Within DFT-r2SCAN, BaSr2Ni6O12 [P-6] is found to have a net magnetic moment μ of 0.29 μB per atom.
Measurements on In2Se3 (R-3m) find a = 4.025, c = 28.762 Å (α (rhombohedral, R)). Measurements on In2Se3 (hexagonal) find a density of 5.8 g/cm³ (298 K). beta-In2Se3 was studied in PBE+D3(BJ), where its D_calc equals 6.215 g/cm3, its ⟨dNN⟩ equals 2.720 Å, its a-axis length equals 3.977 Å, its unit cell dimension c equals 27.30 Å and its average distance from the In site to its 6 nearest neighbors equals 2.805 Å.
GeSi3O8 [C2/m] (+0.8% biaxial strain in the (001) plane) was studied in DFT-PBEsol, where its longest Ge bond length in the first coordination shell equals 1.904 Å and its εzz (z normal to the (001) plane) equals -0.780 %.
Within DFT-r2SCAN, Cu2CdZrSe4 [#121] is found to have a second-order elastic constant C13 of 54.80 GPa, a second-order elastic constant C33 of 77.37 GPa, a second-order elastic constant C44 of 15.67 GPa, a Poisson's ratio νH in the Hill approximation of 0.397, a longitudinal sound velocity vl (polycrystalline) of 3.845 km s⁻¹ and a vt (polycrystal) of 1.592 km s⁻¹.
Within SevenNet-0 (machine-learned potential), GeGa2Te4 [#119] is found to have a wavenumber of the lowest-lying optical phonon at the Brillouin zone centre (negative if imaginary) of -50.55 cm^-1.
Measurements on AlAs (F-43m) find a volume of 22.67 Å³/atom (diffraction). Within PET-MAD-S 1.6 (machine-learned potential), rock-salt AlAs is found to have an atomic volume of 18.3 Å3/atom.
PtNi3Ge4 [#6] (+1% biaxial strain in the (100) plane) was studied in PW91, where its mean density of states in a window of roughly ±0.2 eV centred on EF equals 0.379 states/eV per atom.
Ru4PbSi3 [#146] was studied in DFT-PBEsol, where its atomic volume equals 14.4 Å3/atom.